Computed values

With PBE, we obtain for tetragonal GdMn₂Ge₂ (I4/mmm, No. 139) a density of states within about 0.2 eV of the Fermi level of 0.640 states/eV per atom, a spin polarisation near the Fermi level of -31.46 % and a largest spin moment on one atom of 6.744 μB. Experimentally, it has an ordered moment of 7 μB (polycrystal, for Gd, 5 K, hot-neutron powder diffraction).
With PBE, we obtain for MnVSb2 (P-3m1) a density of states within about 0.2 eV of the Fermi level of 0.866 states/eV per atom, a mean Fermi velocity of 2.400 10⁵ m/s, a spin polarisation near the Fermi level of 36.96 % and a largest spin moment on one atom of 2.981 μB.
Calculations on hexagonal MoReSe₄ (P6̄m2, No. 187) with PBE yield a density of states within about 0.2 eV of the Fermi level of 0.590 states/eV per atom, a spin polarisation near the Fermi level of 7.47 % and a largest spin moment on one atom of 0.213 μB.
With PBE+D3(BJ), we obtain for triclinic CuC₂N₂Se₂ (P1̄, No. 2) (at the lattice parameters of CuC₂N₂S₂) a density of states within about 0.2 eV of the Fermi level of 0.289 states/eV per atom, a spin polarisation near the Fermi level of -25.53 % and a largest spin moment on one atom of 0.375 μB.
Calculations on Cd2InN (Cmcm) with PBE yield a density of states within about 0.2 eV of the Fermi level of 0.261 states/eV per atom.
Calculations on rock-salt SiC (Fm-3m) with PBE+D3 yield a density of states within about 0.2 eV of the Fermi level of 0.140 states/eV per atom.
With PBEsol, we obtain for orthorhombic Re₃Ga (Cmcm, No. 63) (at 6 GPa) a density of states within about 0.2 eV of the Fermi level of 0.566 states/eV per atom.
With r2SCAN, we obtain for cubic Hf₃Ge (Pm3̄n, No. 223) (at the lattice parameters of Nb₃Ge) a density of states within about 0.2 eV of the Fermi level of 0.929 states/eV per atom, a shear modulus (Hill average) of 79.92 GPa, a Young's modulus (Hill average) of 212.6 GPa, an elastic constant C11 of 383.6 GPa, an elastic constant C12 of 120.8 GPa and an elastic constant C44 of 56.62 GPa.
Calculations on K2BiNbS6 (P4/m) (at 6 GPa) with PBE (remark: doubtful) yield a density of states within about 0.2 eV of the Fermi level of 0.123 states/eV per atom.
With LDA, we obtain for cubic TaRu₃ (Pm3̄m, No. 221) (uniaxial strain ε = +0.5% along [110]) a density of states within about 0.2 eV of the Fermi level of 1.063 states/eV per atom and a mean Fermi velocity of 5.046 10⁵ m/s.
Calculations on MnSi (P63/mmc) (started as wurtzite) with r2SCAN yield a density of states within about 0.2 eV of the Fermi level of 0.472 states/eV per atom, a mean Fermi velocity of 5.118 10⁵ m/s, a spin polarisation near the Fermi level of -16.73 % and a largest spin moment on one atom of 2.984 μB. In experiments on MnSi (cubic B20, P213), the ordered moment is 0.4 μB (for Mn, helimagnetic ordered state).
Calculations on L11 NiCu (R-3m) with LDA yield a density of states within about 0.2 eV of the Fermi level of 0.803 states/eV per atom and a mean Fermi velocity of 3.681 10⁵ m/s.
Calculations on hexagonal MoN (P6₃/mmc, No. 194) ((0001)-plane biaxial strain: +1.5%) with AM05 yield a density of states within about 0.2 eV of the Fermi level of 0.412 states/eV per atom.
Calculations on monoclinic MnFeAlAs (P2₁, No. 4) with LDA yield a density of states within about 0.2 eV of the Fermi level of 0.829 states/eV per atom, a spin polarisation near the Fermi level of -31.43 % and a largest spin moment on one atom of 1.821 μB.
With PBEsol, we obtain for tetragonal MnFePd₂ (P4/mmm, No. 123) (at the lattice parameters of MnFeNi₂) a density of states within about 0.2 eV of the Fermi level of 1.079 states/eV per atom, a mean Fermi velocity of 3.145 10⁵ m/s, a spin polarisation near the Fermi level of 36.52 % and a largest spin moment on one atom of 2.328 μB.
Calculations on hexagonal WNbTe₄ (P6̄m2, No. 187) (at 4 GPa) with PBE yield a density of states within about 0.2 eV of the Fermi level of 0.563 states/eV per atom.
Calculations on hexagonal Cu₆CSe (P6̄m2, No. 187) (at 12 GPa) with PBEsol yield a density of states within about 0.2 eV of the Fermi level of 0.193 states/eV per atom.
Calculations on monoclinic WMo₂AlN₄ (Cm, No. 8) (+2.25% (001) biaxial strain, out-of-plane dimension fixed) with PBE yield a density of states within about 0.2 eV of the Fermi level of 0.384 states/eV per atom, an energy relative to the unstrained cell of 11.90 meV/atom and a mean in-plane stress, positive in tension of 6.383 GPa.
With PBEsol, we obtain for a sheet of VS2 (+3% uniaxial strain in its plane, at right angles to a shortest lattice vector) a density of states within about 0.2 eV of the Fermi level of 0.780 states/eV per atom and a uniaxial stress, positive in tension of 2.751 N/m.
With PBEsol, we obtain for a freestanding sheet of ordered Ti₀.₅Hf₀.₅SSe (remark: doubtful) a density of states within about 0.2 eV of the Fermi level of 0.122 states/eV per atom.
Calculations on orthorhombic TaMo (Cmmm, No. 65) ((100)-plane biaxial strain: +2.25%) with PBE yield a density of states within about 0.2 eV of the Fermi level of 0.759 states/eV per atom, a mean Fermi velocity of 6.271 10⁵ m/s, an energy relative to the unstrained cell of 19.48 meV/atom and a mean in-plane stress, positive in tension of 7.768 GPa.
Calculations on ScTa (P-3m1) with r2SCAN yield a density of states within about 0.2 eV of the Fermi level of 1.093 states/eV per atom and a mean Fermi velocity of 2.274 10⁵ m/s.
Calculations on a freestanding sheet of ordered Ti₀.₅Zr₀.₅SeTe (at the lattice parameters of HfZrSe₂Te₂) with MS2 (remark: doubtful) yield a density of states within about 0.2 eV of the Fermi level of 0.171 states/eV per atom.
With WC, we obtain for MnMoN2 (P-6m2) (remark: not the ground state) a density of states within about 0.2 eV of the Fermi level of 0.490 states/eV per atom, a mean Fermi velocity of 1.898 10⁵ m/s, a spin polarisation near the Fermi level of 53.96 % and a largest spin moment on one atom of 2.647 μB.
Calculations on monoclinic Ti₂IrPdSi₄ (Pm, No. 6) (+3% (001) biaxial strain, out-of-plane dimension fixed) with r2SCAN yield a density of states within about 0.2 eV of the Fermi level of 0.529 states/eV per atom and a mean in-plane stress, positive in tension of 7.635 GPa.
With PBEsol, we obtain for orthorhombic AgCu₅Sn₂ (Pmm2, No. 25) (+1.6% (001) biaxial strain, out-of-plane dimension fixed) a density of states within about 0.2 eV of the Fermi level of 0.249 states/eV per atom and a mean in-plane stress, positive in tension of 3.964 GPa.
With PBEsol, we obtain for tetragonal SrNi₂As₂ (P4/nmm, No. 129) (at the lattice parameters of SrPt₂As₂) a density of states within about 0.2 eV of the Fermi level of 0.751 states/eV per atom.
Calculations on CoAg (R-3m) with rSCAN yield a density of states within about 0.2 eV of the Fermi level of 0.542 states/eV per atom, a mean Fermi velocity of 5.360 10⁵ m/s, a spin polarisation near the Fermi level of -53.12 % and a largest spin moment on one atom of 2.010 μB.
With r2SCAN, we obtain for trigonal Ru₂Ge₃ (P3̄m1, No. 164) a density of states within about 0.2 eV of the Fermi level of 0.489 states/eV per atom.
Calculations on hexagonal Be₃Ga (P6̄m2, No. 187) with revPBE yield a density of states within about 0.2 eV of the Fermi level of 0.198 states/eV per atom.
With PBE, we obtain for tetragonal FeCo₂Pd (P4mm, No. 99) a density of states within about 0.2 eV of the Fermi level of 0.864 states/eV per atom, a mean Fermi velocity of 3.345 10⁵ m/s, a spin polarisation near the Fermi level of -62.34 % and a largest spin moment on one atom of 2.804 μB.
Calculations on tetragonal SnSi₂ (I4/mmm, No. 139) with AM05 yield a density of states within about 0.2 eV of the Fermi level of 0.455 states/eV per atom and a mean Fermi velocity of 12.55 10⁵ m/s.